First-principles data

BaGeO3 (P63mc) | rigid-ion Morse (force field) (remark: doubtful) | bulk modulus: 77 GPa
ZrS2 (P-3m1) | DFT-LDA | computed smallest direct gap: 1.300 eV
CsAu3S2 (P-3m1) | DFT (PBE) | volume: 33.5 Å³ per atom; vs measured: volume 28.11 Å³/atom (diffraction)
GaAlNP (Pmm2), ε_[100] = +0.5%, uniaxial | TPSS | density of states at the Fermi level: 0.022 states/eV per atom
GeSb2Te4 (R3m) | r²SCANh (remark: doubtful: the step to a band edge, which was taken from another method's bands, may not hold here) | computed smallest direct gap: 0.338 eV
InSe, 2D sheet | SevenNet-0 (machine-learned potential) | mean in-plane Young's modulus of the sheet: 33.41 N/m
Au2In6Sn (P-3m1), ordering with P-3m1 symmetry, 33% of pairs unlike | LAK (remark: doubtful) | density of states within about 0.4 eV of the Fermi level: 0.305 states/eV per atom
CrVO4-type PVO4 (Cmcm) | DFT (r2SCAN) | largest spin moment on one atom: 1.888 μB; vs measured: ordered moment 0.8 μB (for V, 2 K, neutron powder diffraction)
ordered SnCd3Se2.5Te1.5 (Pm), in the Sn2Ge6Se5Te3 lattice | rVV10 | mean distance to the nearest neighbour: 2.897 Å | mean distance from the Cd site to its 3 nearest neighbours: 2.930 Å
ordered MoS1.5Se0.5 (P3m1) | DFT-LDA | volume: 17.6 Å³ per atom
ordered Ta0.5Nb0.5Co2 (P-6m2) | MACE-MPA-0 (machine-learned potential) | formation energy: -0.19 eV per atom
ordered Sn0.25Si0.25Ge0.5 (R3m), +3% biaxial strain in (0001), no Poisson relaxation | GFN1-xTB (tight binding) | energy relative to the unstrained cell: 19.22 meV/atom | mean in-plane stress, positive in tension: 3.666 GPa